{"formula": "AgCuBa2O8", "sg": "P1", "xc": "HSE", "remark": "doubtful: two programs disagree under PBEsol", "lattice constant c [angstrom]": 6.478}
{"formula": "delafossite silver indium oxide", "case": "uniaxially strained by -2% along [11-20]", "experimental value": "unstrained AgInO2 (3-layer polytype, R-3m): a = 3.276, c = 18.875 Å (powder X-ray diffraction)", "xc": "HSE", "lattice constant c [angstrom]": 18.96, "volumetric mass density [g/cc]": 7.214, "average nearest-neighbor distance ⟨dNN⟩ [angstrom]": 2.104, "min. O–1NN distance [angstrom]": 2.084, "distance from O to its farthest first-shell neighbor [angstrom]": 2.190, "strain averaged over the two transverse directions [%]": 0.499}
{"formula": "MoTa2O8", "sg": "Cmm2", "xc": "r²SCAN", "remark": "doubtful: two programs disagree under PBEsol", "lattice constant c [angstrom]": 3.899}
{"formula": "HgO", "sg": "R3m", "xc": "r²SCAN", "remark": "doubtful: two programs disagree under PBEsol", "lattice constant c [angstrom]": 25.07}